nickeline (nickel monoarsenide) (space group P6$_{3}$/mmc, hexagonal) (biaxial ε$_{∥}$ = +1.5%, (10-10) plane) was studied in GGA-PBEsol (remark: without LO-TO splitting), where its highest optical phonon frequency at Γ equals 277 1/cm. tetragonal VHfSb (space group I4/mmm, tetragonal) was studied in HSE06 hybrid DFT (remark: without LO-TO splitting), where its highest optical phonon frequency at Γ equals 307 1/cm. Within PET-OMat-S (machine-learned potential), cubic Co$_{4}$P$_{6}$N$_{12}$O (space group I-43m, cubic) (remark: not the ground state; without LO-TO splitting) is found to have a highest optical phonon frequency at Γ of 1073 1/cm. orthorhombic Cl (elemental chlorine) (space group Cmce, orthorhombic) (pressurized to 6 GPa) was studied in rev-vdW-DF2 (remark: without LO-TO splitting), where its highest optical phonon frequency at Γ equals 445 1/cm. In the lab, Cl (Cmce) at ambient pressure shows a highest zone-centre phonon of 540 cm⁻¹ (15 K, Raman spectroscopy).